Computed values

compound  space group  system  experimental value  theory  remark  result
SrCaScIrO6  F-43m  -  -  MACE-MPA-0 (machine-learned potential)  without LO-TO splitting  highest phonon wavenumber at q = 0 (without LO–TO splitting) 796 1/cm
B1 sodium iodide  -  +2.4% equibiaxial strain in (110), other strain components zero  unstrained NaI (Fm-3m): band gap = 5.8 eV  HSE06@PBE  -  calculated band gap 4.46 eV
Na2KBiF6 (sodium potassium bismuth fluoride)  #225  -  -  PET-MAD-S 1.6 (machine-learned potential)  without LO-TO splitting  highest phonon wavenumber at q = 0 (without LO–TO splitting) 494 1/cm
BaCu2Se2 (barium copper selenide)  #139  -  -  PBE  -  bulk elastic modulus 56 GPa
gamma-CuI  F-43m  started as Pc  -  vdW-DF-cx  doubtful: it includes the strain energy of another functional's geometry  ΔE relative to the ZB phase 0.20 meV per atom
B2 RuAl  Pm-3m  -  formation enthalpy = -120 kJ/mol  PET-OMAD-S (machine-learned potential)  -  formation energy -0.63 eV per atom
2H-molybdenum ditelluride  -  under 0.5 GPa  -  r2SCAN+rVV10  -  lowest optical-branch frequency at the BZ center (negative for an imaginary mode) 25.56 1/cm
Mn-Ni-Sn compound Mn3Ni3Sn2  #6  -  -  LDA  doubtful: it includes the strain energy of another functional's geometry  formation energy 0.09 eV per atom
LuIn2Ge (lutetium indium germanide)  #123  -  -  PW91  -  bulk elastic modulus 61 GPa
Bi4Sb2Se9  -  freestanding sheet  -  PBE  -  electron effective mass m* 0.12 mₑ
ordered Sn0.5Ge0.5O2  #150  under 1 GPa  -  PET-OMAD-S (machine-learned potential)  -  volume per atom 19.8 Å³/atom
Sn2HfS6  P-3m1  -2% biaxial strain in the (0001) plane  -  PBE+D3(BJ)  -  direction-averaged hole mass mh (harmonic mean) 0.382 mₑ; energy difference ΔE with respect to the unstrained lattice 9.355 meV per atom; ⟨σ∥⟩ (tension positive) -3.423 GPa
Pb3SSeTe  #156  -  -  MS2  -  formation energy -0.46 eV per atom
γ-molybdenum monocarbide  -  -  a = 2.898, c = 2.809 Å (WC type, 298 K), density = 8.774 g/cm³ (WC type, 298 K, theoretical, from lattice constants)  PBE  -  a-axis length 2.912 Å; c 2.824 Å; density 8.642 g cm⁻³; average distance from each atom to its closest neighbor 2.196 Å
ordered Sn0.4Ge0.3Si0.3  #160  -  -  SevenNet-0 (machine-learned potential)  without LO-TO splitting  highest phonon wavenumber at q = 0 (without LO–TO splitting) 377 1/cm
BaCa2PAs  #99  -  -  HSE06  -  calculated minimum direct band gap 2.551 eV
Sb2Se2Te  -  sheet, +1.5% biaxial strain in its plane  -  r2SCAN  doubtful: it includes the strain energy of another functional's geometry  energy difference ΔE with respect to the unstrained lattice -1.912 meV per atom
Mg6Zn2PN  #123  -  -  PBE  -  elastic stiffness coefficient c33 109.2 GPa; elastic stiffness coefficient c44 20.47 GPa
B1 indium nitride  -  -  InN (F-43m): highest zone-centre phonon = 457 cm⁻¹ (film, Raman scattering)  LAK  without LO-TO splitting  highest phonon wavenumber at q = 0 (without LO–TO splitting) 254 1/cm
Ta-Ru compound TaRu3  #221  -  -  LDA  -  volume per atom 14.0 Å³/atom
FeB  Pnma  -2% biaxial strain in the (010) plane  unstrained FeB (Pnma): volume = 8.23 Å³/atom (300 K, diffraction)  PET-OMat-S (machine-learned potential)  -  volume per atom 7.8 Å³/atom
BiRuLa2O6 (bismuth ruthenium lanthanum oxide)  #146  -  -  PBE  -  magnetic moment 0.10 Bohr magnetons per atom
Al2PAs  R3m  -1.5% uniaxial strain along [0001]  -  PBE+D3(BJ)  -  direction-averaged hole mass mh (harmonic mean) 0.281 mₑ
Sr2LaTaO6 (strontium lanthanum tantalum oxide)  #123  -  -  MACE-MPA-0 (machine-learned potential)  -  lowest optical-branch frequency at the BZ center (negative for an imaginary mode) -273.5 1/cm